Computed values

formula; symmetry; system; measured; method; remark; result
TiMoMn4; F-43m, #216; biaxial ε_∥ = +1.6%, (001) plane; -; r2SCAN meta-GGA; -; "ΔE vs. the undeformed cell 4.345 meV/atom; average in-plane normal stress (+ tensile, − compressive) 3.504 GPa"
wurtzite ZnSe; -; uniaxially strained by -2.25% along [1-100]; unstrained ZnSe (P63mc): volume = 22.39 Å³/atom (diffraction); GGA-PBEsol; -; atomic volume 22 Å3/atom
TlSbF6; R-3m, #166; initially R-3m; -; HSE06 hybrid DFT; -; "elastic stiffness c33 20.30 GPa; elastic stiffness c44 4.21 GPa; ν (Hill average) 0.338; longitudinal acoustic velocity (polycrystalline average) 2.084 km s⁻¹; v_t (polycrystal) 1.030 km s⁻¹; elastic Debye temperature θ_D 131.2 K"
CuPtNi2Al2; Amm2; -0.8% uniaxial strain along [001]; -; GGA-PBEsol; -; "density of states within about 0.2 eV of the Fermi energy 0.431 states/eV per atom; ΔE vs. the undeformed cell 0.307 meV/atom; uniaxial normal stress (compression negative) -1.129 GPa"
Rb2CaSe2O8; R-3m, #166; -; -; OFR2; -; computed electronic band gap 3.7 eV
Fe6PtGe; P4/mmm; -; -; GGA-PBEsol; -; magnetic moment per atom 1.7 μ_B/atom
HfTiAl; P63/mmc; -; -; r2SCAN meta-GGA; -; atomic volume 18 Å3/atom
Ni4Cu3Ag2; Imm2, #44; -; -; PET-OMat-S (machine-learned potential); -; incompressibility 148 GPa
Ti4Mn3Pd; P4/mmm, #123; under uniaxial strain of +1.6% in the [110] direction, other dimensions fixed; -; GGA-PBEsol; -; "density of states within about 0.2 eV of the Fermi energy 0.673 states/eV per atom; spin polarization ratio near the Fermi energy -28.56 %; maximum spin magnetic moment on a single atom 0.375 μ_B; ΔE vs. the undeformed cell 2.831 meV/atom; uniaxial normal stress (compression negative) 5.123 GPa"
SrAlBi2; P4/mmm, #123; -; -; PET-OMAD-S (machine-learned potential); -; incompressibility 44 GPa
Cs2InH5; P4/mmm, #123; uniaxially strained by +2% along [110]; -; BLYP; -; effective mass of electrons 0.42 m0
Ag8Zr; I4/mmm, #139; -; -; SevenNet-l3i5 (machine-learned potential); without LO-TO splitting; top zone-centre optical mode 142 cm^-1
hexagonal ZrRuP; -; -; -; rSCAN; -; density of states within about 0.2 eV of the Fermi energy 0.618 states/eV per atom
InSnO3; P-31m, #162; -; -; GGA-PBEsol; -; enthalpy of formation -1.5 eV/atom
Ga3Al5PAs7; Pm; -; -; GLLB-SC; -; computed electronic band gap 1.9 eV
Ta2Zn2C; R-3m, #166; -; -; BEEF-vdW; -; atomic volume 15 Å3/atom